Computed values

1. rhombohedral CdAlAsS (R3m): WC cell volume per atom 24 Å³/atom
2. monoclinic Ba2Cu3Ag (Cm): optB88-vdW (remark: doubtful: it includes the strain energy of another functional's geometry) excess enthalpy over a mechanical mixture of P6/mmm BaAg2 and P6/mmm BaCu2 11.42 meV/atom
3. CuMoO4-III (P-1), biaxially strained by -1.5% in the (010) plane: LDA (remark: not the ground state) net spin moment 0.0 Bohr magnetons per atom
4. tetragonal CaZnPb2As4 (I-4): AM05 (remark: doubtful: it includes the strain energy of another functional's geometry) E_f -0.1 eV/atom
5. L21 MnCu2Al: PBEsol cell volume per atom 12 Å³/atom [observed: volume 13.17 Å³/atom (diffraction)]
6. orthorhombic MgAlInS4 (P222): r²SCAN+D3(BJ) harmonic average of the effective mass of holes over crystal directions 1.299 m_e, highest phonon frequency at q = 0 for the cell used in the calculation 464.6 cm-1, excess enthalpy over a mechanical mixture of P-42m MgIn2S4 and P-42m MgAl2S4 -4.047 meV/atom
7. Na2BeGeSe3S (P1), -1.5% biaxial strain in the (001) plane: PBEsol (remark: without LO-TO splitting) highest Γ-point phonon frequency 552 cm-1
8. tetragonal SrCo2Ga2 (I4/mmm): SevenNet-0 (machine-learned potential) E_f -0.2 eV/atom
9. Ga4Se3S5 (P1): r2SCAN average distance d_avg from S to the 2 nearest atoms 2.288 angstrom
10. Nb2GaC MAX phase, biaxially strained by +1.5% in the (0001) plane: HSE06 lowest zone-center optical phonon frequency (negative if imaginary) 84.90 cm-1
11. tetragonal TiAu2Cu (P4/mmm): r2SCAN cell volume per atom 16 Å³/atom
12. tetragonal MgGa2S4 (P-42m): PBEsol+D3 c33 64.05 GPa, c44 29.26 GPa, isotropic Poisson ratio (VRH) 0.298, polycrystalline longitudinal sound velocity 5.049 km/s, aggregate shear-wave velocity V_S 2.707 km/s, θ_D from elastic constants 325.4 K
13. tetragonal MgSO4 (I-4): r2SCAN E_f -2.1 eV/atom [observed: MgSO4 (orthorhombic): formation enthalpy -1284.9 kJ/mol (298 K)]
14. trigonal TlGa3Al2N6 (P3m1): SevenNet-0 (machine-learned potential) cell volume per atom 12 Å³/atom
15. In5NP4 (R3m), +3% uniaxial strain along [0001]: vdW-DF3-opt1 calculated electronic band gap 0.0 eV
16. Ca2MgS3 (Immm): PBEsol relative permittivity ε_r (electronic contribution, averaged over directions) 5.365, n_avg (long-wavelength limit, mean over directions) 2.316